Crystal & Space group & Case & Functional & Remark & Result & experiment \\
\hline
Sr2Cr3As2O2 & I-4m2 & (001) plane strained biaxially by -1% & LDA & - & calculated electronic band gap 0.0 eV & - \\
4H hexagonal Ag & - & - & r²SCAN & - & average volume per atom 17 Å3/atom & volume 18.04 Å³/atom (diffraction) \\
Ba3P2O2Se6 & P-3m1 & on the lattice of Ba3P2O2S6 & HSE06 & - & calculated direct band gap 1.623 eV & - \\
CsPbBr3 & R-3c & - & GW (G₀W₀@r²SCAN) & - & calculated direct band gap 3.401 eV & - \\
Mn4Fe2SiGe5 & Immm & - & r²SCAN & - & average bond length from Si to its 6 closest atoms 2.470 Å & - \\
LuSi2NbO8 & I-4m2 & - & revTPSS & - & calculated electronic band gap 2.9 eV & - \\
Li4BaP2 & R-3m & - & r²SCANh & - & calculated electronic band gap 1.5 eV & - \\
Zr2WTi3 & R-3m & - & PBEsol & - & near-Fermi-level density of states (DOS, window half-width ≈ 0.2 eV) 1.697 states/eV per atom; Voigt–Reuss–Hill shear modulus 31.38 GPa; Young's modulus E in the Hill approximation 87.06 GPa; elastic stiffness c11 162.4 GPa; elastic stiffness c12 99.42 GPa; elastic stiffness c13 108.2 GPa & - \\
Cs2Li4Br5Cl & I-42m & - & PBEsol & - & low-frequency dielectric constant 6 & - \\
Ba2TcH7 & Cm & - & PET-OMat-S+D3(BJ) (machine-learned potential) & - & average volume per atom 14 Å3/atom & - \\
CaSnSe3 & Pnma & - & r²SCAN+D3(BJ) & without LO-TO splitting & ω_max(Γ) 229 cm^-1 & - \\
InAl2NAs2 & P3m1 & (0001) plane strained biaxially by -0.5% & r²SCANh & doubtful: the k-mesh, or the interpolation on it, may be too coarse & calculated electronic band gap 0.2 eV & - \\